Computed values

According to DFT (r2SCAN), Li2VO3 (space group C2/m, #12) has a net magnetic moment μ of 0.00 μB/atom.
According to the study of adsorption in BEEF-vdW (on RPBE's structures), the (001) facet of LiIrSn4 (space group I4/mcm, #140) (slab: large) has a σ_BEEF-vdW(ΔE_ads(O)) of 0.34 eV.
At the hybrid DFT (HSE06) level, ScNbO4 (space group P2_1/c, #14) shows a calculated minimum vertical gap between the valence and conduction bands of 4.96 eV, a calculated band gap in the presence of spin-orbit coupling of 4.96 eV, a calculated density of 4.79 g/cm3 and an energy relative to competing phases of 17 meV atom⁻¹. In experiments on ScNbO4 (P2/c), the optical gap is 4.8 eV (from a fit with excitons, not a Tauc plot, at room temperature, by diffuse reflectance, on a powder). In experiments on ScNbO4 (monoclinic wolframite-type, P2/c), the band gap is 4.8 eV (powder, UV-vis diffuse reflectance).
According to r2SCAN+rVV10, Ba2SiTe2S2 (space group P2_1/m, #11) has a calculated density of 4.70 g/cm3, an energy relative to competing phases of -33 meV atom⁻¹ and an atomization energy per atom of 4.55 eV atom⁻¹.
At the r2SCANh level, Bi8Cd16NbSb7O48 (space group R3) shows a formation energy from the elements of -1.44 eV atom⁻¹.
According to r2SCAN+rVV10, Y2SiTe (space group I4_1/amd, #141) has a calculated density of 5.09 g/cm3, an energy relative to competing phases of 65 meV atom⁻¹, an atomization energy per atom of 5.26 eV atom⁻¹ and a D(E_F) of 0.13 per eV per atom.
At the DFT (r2SCAN) level, interstitial S in Nb3B2 (space group P4/mbm) (remark: with one B atom pushed out of its site) shows an effective volume of one added sulfur atom of 16.8 Å3.
According to hybrid DFT (HSE06), Li2SrSiO4 (space group P3_121, #152) has a net magnetic moment μ of 0.00 μB/atom.
At the DFT (r2SCAN) level, zircon-type ScPO4 (space group I4_1/amd, #141) shows an electron self-trapping energy of 0.70 eV and a self-trapped electron level depth of 1.54 eV.
At the DFT (r2SCAN) level, BaGe3O4 (space group P-62c, #190) shows a volume per atom of 17.0 Å³/atom.
At the r2SCAN+rVV10 level, the (001) facet of Cu2MnTe3 (space group Pmmn, #59) shows a work function of 5.23 eV.
At the r2SCANh level, Rb2NiO2 (space group I4/mmm, #139) shows a calculated minimum vertical gap between the valence and conduction bands of 3.40 eV, a calculated band gap in the presence of spin-orbit coupling of 3.38 eV, a calculated density of 3.86 g/cm3 and an energy relative to competing phases of -51 meV atom⁻¹.